Simulation summary

cubic perovskite barium ruthenate | CHGNet 0.3.0 (machine-learned potential) | volume 13.4 Å3/atom [measured: BaRuO3 (R-3m): volume = 13.78 Å³/atom (diffraction)]
GeSnS3Se (space group P3m1) | rVV10 | volume 22.8 Å3/atom
rhombohedral TiSi3O8 (space group #160) | DFT-LDA | volume 18.2 Å3/atom
rutile TiO2 (space group P42/mnm), -1% biaxial strain in the (001) plane | DFT (PBEsol) | perpendicular strain ε_⊥ along the (001) normal 0.683 %
C5Si7 (space group P3m1), at 3 GPa | MEAM (force field) | volume 11.5 Å3/atom
orthorhombic Li8SiGeO8 (space group #38) | HSE06 hybrid DFT | computed band-gap energy 6.32 eV
rhombohedral graphite (carbon), started as C2/m | GFN1-xTB (tight binding) | bulk elastic modulus 180 GPa [measured: C (diamond, Fd-3m): bulk modulus = 443 GPa]
rock-salt barium sulfide (space group #225) | HSE06@PBE | computed minimum direct energy gap 3.183 eV [measured: smallest direct gap = 3.94 eV (NaCl type, single crystal, 2 K, direct gap at X point)]
beta-silicon nitride, +1.5% uniaxial strain along [0001] | PET-OMat-S (machine-learned potential) | volume 10.7 Å3/atom [measured: unstrained Si3N4 (P63/m): volume = 10.39 Å³/atom (200 K, diffraction)]
trigonal RuCo8Ni (space group #156) | PET-OMat-S (machine-learned potential) | bulk elastic modulus 178 GPa
HfSTe, 2D slab, +0.5% biaxial strain in its plane | HSE06 hybrid DFT | computed minimum direct energy gap 1.079 eV
hexagonal Zn2Al2O5 (space group #194) | DFT (PBEsol) | volume 10.2 Å3/atom
tetragonal RuNi (space group #123), +3% uniaxial strain along [100] | DFT-LDA | minimum optical phonon frequency ω_min at the Γ point (imaginary modes negative) 183.6 1/cm
orthorhombic AlBN2 (space group #25) | rev-vdW-DF2 | conduction-band effective mass 0.47 m_0
TiSe2 (titanium diselenide), 2D slab | DFT-LDA | average distance from each atom to its closest neighbor 2.512 Å | vertical height h between the lowest and highest atoms 3.095 Å | unit-cell edge length a 3.428 Å | average of the 3 shortest interatomic distances from the Se site 2.512 Å
cubic Ti4CN3 (space group #221), at 10 GPa | DFT (PBEsol) | unit-cell edge length a 4.180 Å | density 5.582 g cm⁻³ | average distance from each atom to its closest neighbor 2.090 Å | shortest center-to-vertex distance in the C coordination polyhedron 2.090 Å | d_max from C to its first coordination shell 2.090 Å | relative volume change -3.140 %
ZrGeO4 (space group Pmn21) | SevenNet-0+D3(BJ) (machine-learned potential) | volume 11.3 Å3/atom [measured: ZrGeO4 (I41/a): volume = 10.41 Å³/atom (diffraction)]
trigonal HgCdSTe (space group #156) | HSE03 | computed minimum direct energy gap 0.203 eV
rhombohedral Cu4Sn2SiGeO12 (space group #146) | r2SCAN+rVV10 | volume 9.9 Å3/atom
tetragonal SnS2 (tin disulfide) (space group #122) | DFT (PBEsol) | formation energy -0.32 eV atom⁻¹ [measured: SnS2 (P-3m1): formation enthalpy = -154 kJ/mol, or -0.532 eV/atom (298 K)]
ZnSb2P2I2 (space group R3m) | DFT-LDA | formation energy -0.08 eV atom⁻¹
orthorhombic GaAl2As3 (space group #44), -3.6% uniaxial strain along [100], other dimensions held | GFN1-xTB (tight binding) | E(ε) − E(0) 10.61 meV per atom | σ (uniaxial, tension positive) -4.385 GPa
Ruddlesden-Popper Ba3Zr2S7 (space group #139) | DFT (PBEsol) | unit-cell edge length a 4.964 Å | unit-cell parameter c 25.46 Å | density 4.335 g cm⁻³ | average distance from each atom to its closest neighbor 2.675 Å [measured: a = 4.998, c = 25.502 Å (295 K, diffraction)]
monoclinic Cd5HgTe6 (space group #12) | DFT (PBE) | unit-cell edge length a 22.60 Å | unit-cell parameter b 4.329 Å | unit-cell parameter c 7.831 Å | density 6.997 g cm⁻³ | average distance from each atom to its closest neighbor 2.883 Å | β (conventional cell) 108.8 degrees
HfZrSeS3O2, 2D slab, +1% biaxial strain in its plane | HSEsol | computed band-gap energy 2.39 eV
Ti3NbC4 (space group P-43m), +1% uniaxial strain along [110] | DFT-LDA | N(E) within ~0.2 eV of E_F 0.410 states/eV per atom | E(ε) − E(0) 0.541 meV per atom | σ (uniaxial, tension positive) 1.332 GPa
LaLuAl2O6 (space group I-42m) | DFT (PBE) | conduction-band effective mass 0.73 m_0
orthorhombic CrSb (chromium antimonide) (space group #63) | DFT (PBEsol) | volume 19.3 Å3/atom [measured: CrSb (P63/mmc): volume = 19.88 Å³/atom (diffraction)]
monoclinic HfVS4 (space group #14) | r2SCAN meta-GGA | computed band-gap energy 0.00 eV
AgCl (space group P63mc) | DFT (PBEsol) (remark: doubtful) | one-third of the trace of the high-frequency dielectric tensor 4.190 | polarization-averaged long-wavelength refractive index 2.047 [measured: AgCl (NaCl type, Fm-3m): electronic permittivity = 4.04; AgCl (face centered cubic, Fm-3m): refractive index = 2.07 (at 600 nm)]
orthorhombic BaSrZr2O6 (space group #25) | r2SCAN meta-GGA (remark: doubtful) | direction-averaged hole mass m_h (harmonic mean) 1.421 m_0
matlockite (PbFCl), -3% biaxial strain in the (100) plane, other dimensions held | DFT (PBEsol) | E(ε) − E(0) 15.46 meV per atom | mean in-plane normal stress in the tension-positive convention -4.512 GPa